DFT results

DFT-HSE06 run on SrMnSb2 (space group P4/nmm), -0.75% biaxial strain in the (001) plane finished: largest spin moment on one atom = 4.435 μB [experimental value: unstrained SrMnSb2 (orthorhombic Pnma): ordered moment 3.8 μB (for Mn, neutron diffraction)]
DFT-PBEsol run on NiMnTe (space group R3m, #160) finished: largest spin moment on one atom = 3.838 μB
r²SCAN+rVV10 run on MnRb3Cl5 (space group I4/mcm, #140) finished: largest spin moment on one atom = 4.368 μB
ωB97X run on CuEuSF (space group P4/nmm, #129), +2% uniaxial strain along [001] finished: largest spin moment on one atom = 6.731 μB
TASK run on ReCs2F6 (space group P-3m1, #164) finished: largest spin moment on one atom = 2.802 μB
DFT (LDA) run on MoRb4S4 (space group P-43m, #215), +3.6% shear strain between [110] and [001] finished: largest spin moment on one atom = 1.269 μB
HISS run on Gd3SbO3 (space group C2/m, #12), at 5 GPa (remark: not the ground state) finished: largest spin moment on one atom = 6.923 μB
HSE12s run on MgCrIn4Se8 (space group R3m) finished: largest spin moment on one atom = 3.572 μB